r2SCAN run on hexagonal Ta16GaC8As7 (P-6m2) finished: computed band gap = 0.00 eV
r2SCAN run on orthorhombic Sr2Bi2O5 (Pnma), V_O⁰ center, in the oxygen-rich limit finished: formation energy = 2.99 eV
a search for hops corrected in HSE06 (with a learned potential, which alone relaxed some or all structures) run on rutile-type CoF2, ion: F, by: vacancy, directions: 3 finished: migration barrier for F by vacancies in all three directions, by HSE06 = 0.59 eV
r2SCAN run on cubic CrRh7 (Fm-3m) finished: density = 11.73 g/cm³, energy above competing phases = -14 meV/atom, cohesive energy = 5.29 eV/atom, states at Fermi level = 1.01 per eV per atom
r2SCANh run on Mg12CdZn23O36 (Cm) finished: volume = 11.8 Å³ per atom
r2SCAN run on hexagonal MnAl2Si(10-11) surface (P6_3/mmc) finished: surface energy = 1.54 J/m²
r2SCAN run on trigonal Au2Cd3(10-10) surface (P-3m1) finished: work function = 4.03 eV
r2SCAN run on trigonal NiRh2F9 (P321) finished: shear modulus = 34 GPa, Young's modulus = 81 GPa
r2SCAN run on α-Ti (P6_3/mmc), copper dissolved at low concentration finished: heat of solution of Cu = 0.20 eV, heat of solution of Cu at saturation = 0.55 eV, change of volume by one atom of Cu = -6.5 Å³, excess of the heat at saturation over that from the element = 0.35 eV
r2SCAN+rVV10 run on monoclinic LaGaTe2(011) surface (P2_1/m) finished: ionization potential = 4.80 eV
r2SCAN run on Ho4Mg3Ni2 (P2/m) finished: density = 6.71 g/cm³, energy above competing phases = -5 meV/atom, states at Fermi level = 0.66 per eV per atom
r2SCAN run on LiAg5Cd4 (P-1), (010) surface finished: work function = 3.74 eV
r2SCAN run on tetragonal TaPd6Cd (P4/mmm), C_i center finished: binding energy of one added C atom = -1.52 eV, volume that one added C atom takes up = 7.8 Å³, change of the cell's net moment with one C atom added = 0.00 μB
HSE06 run on PbSb2O6-type MnSb2O6 finished: computed least direct gap = 2.83 eV, computed band gap with spin-orbit coupling = 2.84 eV [measured: MnSb2O6 (P321): band gap 1.78 eV (nanostructure, photoacoustic spectroscopy)]
HSE06, as a correction to r2SCAN+rVV10 run on wadeite-type K2TiSi3O9(10-10) surface finished: ionisation energy by HSE06 = 7.63 eV, electron affinity by HSE06 = 2.39 eV
HSEsol run on triclinic Cd8Al8Sb7PTe8 (P1) finished: computed band gap with spin-orbit coupling = 1.50 eV, density = 5.16 g/cm³, energy above competing phases = 36 meV/atom
r2SCAN+U+rVV10 run on W17O47 (P2/m) (remark: the magnetic order is undecided) finished: largest atomic moment = 0.61 μB, magnetisation = 0.06 T, size of the spin polarisation at Fermi level = 6 %, lead of parallel spins over the best other order = 2 meV per magnetic atom
the study of a defect (r2SCAN, against HSE06's band edges) run on beta-TaON (P2_1/c), Ne_i center finished: defect's formation energy in mid-gap, under the growth that favours it = 3.63 eV, interstitial's formation energy in mid-gap, from its element = 3.63 eV
r2SCAN run on tetragonal LiAgMgI4 (I-4) finished: density = 4.13 g/cm³, energy above competing phases = 21 meV/atom, cohesive energy = 2.59 eV/atom
r2SCANh run on monoclinic Ca7CrSi8Te8O48 (C2) finished: computed band gap = 2.35 eV
the study of a defect (r2SCAN, against HSE06's band edges, with one trapped carrier's self-interaction removed) run on M'-type LuTaO4, Zr_Ta center finished: defect's formation energy in mid-gap, under the growth that favours it = -0.07 eV
r2SCAN+rVV10 run on orthorhombic LaP3O9(110) surface (C222_1) finished: ionization potential = 6.72 eV
r2SCAN run on cubic Zr2RuRh (Fm-3m) finished: shear modulus = 42 GPa, Young's modulus = 116 GPa
r2SCAN+rVV10, against HSE06's band edges run on triclinic ReSeS (P-1), As_Se center finished: defect's deepest level, from the nearer band edge = 0.59 eV, defect's acceptor level, above the valence-band top = 0.59 eV, defect's classical barrier to capture = 3.42 eV, peak energy of the acceptor's emission = 1.11 eV